compound; space group; system; theory; remark; result; observed
triclinic Ca16Mg7WBi16; P1, no. 1; -; r²SCAN+rVV10; -; volume 30.7 Å³ per atom; -
ZrTa3B4; Pmm2; -; r2SCAN; -; "shear modulus 201 GPa; Young's modulus 481 GPa"; -
triclinic Ba8Sr7ZrO4(O2)14; P1, no. 1; -; HSE06; -; calculated band gap 2.68 eV; -
NbOBr2Cl; P-421m; -; evGW0; -; calculated band gap 4.19 eV; -
Rb2SnTeSe2; C2/m; -; HSE06+D3; -; net magnetic moment 0.00 μB per atom; -
Ag6HfF12; R-3; -; r²SCAN+rVV10; the magnetic order is undecided; net magnetic moment 0.11 μB per atom; -
hexagonal Ca3(BO3)P; P63/mmc, no. 194; -; r2SCAN; -; formation energy -2.60 eV per atom; -
Ba5Co4MnO14; P21; interstitial Na; r²SCAN+U; -; "binding energy of one added Na atom 1.05 eV; voltage for one added Na atom 1.05 V; volume that one added Na atom takes up 12.1 Å³; change of the cell's net moment with one Na atom added -1 μB"; -
MgAgSb; I-4c2; -; HSE06; -; "calculated least direct gap 0.78 eV; calculated band gap with spin-orbit coupling 0.31 eV"; band gap 0.16 eV (estimate from experiment)
orthorhombic CdZn4Te4Se; Imm2, no. 44; -; r²SCAN+rVV10; -; volume 28.1 Å³ per atom; -
tetragonal Ti4CO; I41md, no. 109; (101) face; r2SCAN; -; surface energy 2.12 J/m²; -
monoclinic Ca8Y7Bi8RhSe32; C2/m, no. 12; -; HSEsol; -; formation energy -1.43 eV per atom; -
monoclinic Ti15Sn8SiO48; C2, no. 5; -; r²SCANh; -; "calculated band gap with spin-orbit coupling 3.33 eV; density 5.39 g/cm³; energy above competing phases 59 meV/atom"; -
monoclinic Sr5PbNb36O96; C2, no. 5; -; HSE06; -; calculated band gap 3.37 eV; -
CrIr7N16; P1; -; r2SCAN; -; volume 9.1 Å³ per atom; -
orthorhombic WNi3; Pmmn, no. 59; -; r2SCAN; -; "density 12.91 g/cm³; energy above competing phases -10 meV/atom; cohesive energy 5.55 eV/atom; states at Fermi level 0.63 per eV per atom"; -